crystal; space group; theory; volume per atom [Å^3/atom]; experimental value
Cs2InGaBr6; Fm-3m, cubic; rev-vdW-DF2; 35.5; -
Cd2MnO3; P31m, trigonal; r²SCAN+U; 15.3; -
TiPdSb4; I422, tetragonal; r2SCAN; 22.0; -
orthorhombic ZnGeN2; -; r2SCAN; 11.3; volume = 11.40 Å³/atom (diffraction)
CuBS3; P21/c; r2SCAN; 17.6; -
Ti2Be; P4/nmm, tetragonal; r²SCAN+rVV10; 14.7; -
VMo2C2; Cm, monoclinic; r2SCAN; 11.2; -
KAgV2O6; C2/c, monoclinic; r2SCAN; 15.0; -
Rb7La2Co3; R-3m, rhombohedral; r2SCAN; 60.5; -
Zr3GeB4; P-6m2, hexagonal; PBE; 12.6; -
Cd2O(OH)2; P-3m1, trigonal; r²SCAN+D3; 10.9; -
Sr2Lu2S5; Amm2, orthorhombic; r²SCAN+rVV10; 24.6; -